{"formula": "ScGaAl2S6", "sg": "R3, no. 146", "xc": "PET-MAD-S 1.6 (machine-learned potential)", "enthalpy of formation [eV per atom]": -1.30}
{"formula": "orthorhombic NiGe", "sg": "Pnma, no. 62", "case": "(100) in-plane biaxial strain of -2.4%, no out-of-plane cell relaxation", "xc": "PBEsol", "remark": "doubtful", "strain-induced change in total energy [meV atom⁻¹]": 17.86}
{"formula": "ordered Hf0.5Ti0.5N", "sg": "C2/m, no. 12", "xc": "PBE", "enthalpy of formation [eV per atom]": -1.73}
{"formula": "MoSe2", "case": "2D form", "xc": "GFN1-xTB (tight binding)", "average in-plane Young's modulus Y2D [N/m]": 74.24}
{"formula": "Au3TaS2Te2", "sg": "Cmm2, no. 35", "xc": "PBE", "remark": "doubtful: it includes the strain energy of another functional's geometry", "enthalpy of formation [eV per atom]": -0.30}
{"formula": "MgCdZn2O4", "sg": "P4mm", "xc": "rev-vdW-DF2", "ρ_calc [g/cm^3]": 5.906, "nearest-neighbor distance averaged over all atoms [Å]": 2.063, "lattice parameter a [Å]": 3.925, "unit cell dimension c [Å]": 6.050, "mean distance d_avg of the 4 nearest atoms from the Zn site [Å]": 1.969}
{"formula": "GaInO3", "sg": "R32", "case": "+1.5% uniaxial strain along [0001]", "measured": "unstrained GaInO3 (β-Ga2O3 type, C2/m): band gap 3.3 eV (approximate)", "xc": "PBEsol", "calculated VBM–CBM gap [eV]": 1.55}
{"formula": "SnW2MoS8", "sg": "P3m1, no. 156", "case": "uniaxial [11-20] strain of -3%", "xc": "optB88-vdW", "electronic DOS in a window of about ±0.4 eV centered on the Fermi energy [states/eV per atom]": 0.082}
{"formula": "Ti2CuAl", "sg": "Cmmm, no. 65", "case": "external pressure of 4 GPa", "xc": "r²SCAN", "cell volume per atom [Å^3/atom]": 14.6}
{"formula": "MgGeN2", "sg": "R-3m, no. 166", "case": "-2% equibiaxial strain in (0001)", "xc": "PBEsol", "cell volume per atom [Å^3/atom]": 9.1}
{"formula": "MoSi", "sg": "P213, no. 198", "xc": "WC", "remark": "doubtful: it includes the strain energy of another functional's geometry", "enthalpy of formation [eV per atom]": -0.39}
{"formula": "Tl3B2Ta2NbO12", "sg": "Amm2, no. 38", "xc": "r²SCAN", "hole effective mass (harmonic mean over directions) [mₑ]": 1.057}
{"formula": "InGa2Al3N6", "sg": "Cm, no. 8", "case": "external pressure of 8 GPa", "xc": "MACE-MPA-0 (machine-learned potential)", "cell volume per atom [Å^3/atom]": 11.3}
{"formula": "PbSrHf2O6", "sg": "P4/mmm", "case": "at 3 GPa", "xc": "PBE", "bulk elastic modulus [GPa]": 178}
{"formula": "trigonal Te", "xc": "B3PW91", "remark": "doubtful: it includes the strain energy of another functional's geometry", "relative total energy (P3121 phase taken as zero) [meV atom⁻¹]": -0.07}
{"formula": "TaCo2Al", "sg": "P4/mmm, no. 123", "xc": "MACE-MPA-0 (machine-learned potential)", "remark": "doubtful: it relaxed to a cell whose proportions differ from the given one's by over 8%", "bulk elastic modulus [GPa]": 207}
{"formula": "ordered Fe2As0.5P0.5", "sg": "P4mm, no. 99", "case": "+2.4% equibiaxial strain in (001)", "xc": "revPBE", "calculated VBM–CBM gap [eV]": 0.00}
{"formula": "Pd2SiGe", "sg": "Pmc21", "case": "on the lattice of Ni2SiGe", "xc": "PBEsol", "calculated VBM–CBM gap [eV]": 0.00}
{"formula": "NaLiFe2F6", "sg": "Amm2, no. 38", "case": "uniaxial [100] strain of -0.5%", "xc": "PBEsol", "d_max from F to its first coordination shell [Å]": 2.269, "mean transverse strain ε_trans [%]": 0.161}
{"formula": "ordered Hf0.5Zr0.5Nb2", "sg": "F-43m, no. 216", "xc": "PBEsol", "calculated VBM–CBM gap [eV]": 0.00}
{"formula": "GeSc2S2Te2", "sg": "R3m, no. 160", "xc": "rev-vdW-DF2", "enthalpy of formation [eV per atom]": -0.55}
{"formula": "Hg2Zn2SeSTe2", "sg": "P3m1, no. 156", "case": "uniaxial [0001] strain of -3%", "xc": "PBEsol", "strain-induced change in total energy [meV atom⁻¹]": 6.257, "uniaxial stress (tension positive) [GPa]": -2.352}
{"formula": "HfSnS4", "sg": "P3m1, no. 156", "case": "shear strain of +1.5% between the [1-100] and [11-20] directions", "xc": "rev-vdW-DF2", "remark": "doubtful", "electron band mass [mₑ]": 0.56}
{"formula": "Ga6P2AsSb3", "sg": "Pmm2, no. 25", "xc": "PET-OMAD-S (machine-learned potential)", "Debye temperature ΘD from the average sound velocity [K]": 284.6}
{"formula": "VPdTe2S2", "sg": "P2/m", "xc": "PBEsol", "electronic DOS in a window of about ±0.2 eV centered on the Fermi energy [states/eV per atom]": 0.614}
{"formula": "Nb2W3", "sg": "Fmmm, no. 69", "case": "+3% equibiaxial strain in (001)", "xc": "AM05", "cell volume per atom [Å^3/atom]": 16.8}
{"formula": "Sn2Zn3O5", "sg": "Imm2", "xc": "HSE06", "calculated smallest direct gap [eV]": 3.004}
{"formula": "ZrGeSi2O8", "sg": "C2/m, no. 12", "case": "external pressure of 2 GPa", "xc": "PBEsol", "cell volume per atom [Å^3/atom]": 9.4}
{"formula": "CuAlTi2O6", "sg": "R3, no. 146", "xc": "r²SCAN", "remark": "doubtful", "static dielectric constant κ": 26.2}
{"formula": "perovskite YCrO3", "case": "+3% equibiaxial strain in (001)", "measured": "YCrO3 (orthorhombic distorted perovskite, Pnma): a = 5.522, b = 7.547, c = 5.252 Å (300 K, Pnma setting, powder X-ray diffraction, on the paper's own axes); unstrained YCrO3 (perovskite, Pnma): density 5.746 g/cm³ (from unit-cell volume)", "xc": "PBEsol", "remark": "not the ground state", "lattice parameter a [Å]": 5.691, "length of lattice vector b [Å]": 7.715, "unit cell dimension c [Å]": 5.044, "ρ_calc [g/cm^3]": 5.665, "nearest-neighbor distance averaged over all atoms [Å]": 2.040, "shortest O–neighbor distance in the first coordination shell [Å]": 1.987}
{"formula": "LiCo6P4", "sg": "P-6m2, no. 187", "case": "+4.5% equibiaxial strain in (10-10)", "xc": "PBEsol", "calculated VBM–CBM gap [eV]": 0.00}
{"formula": "Mo2VN3", "sg": "Pmn21, no. 31", "xc": "PET-OMat-S (machine-learned potential)", "bulk elastic modulus [GPa]": 358}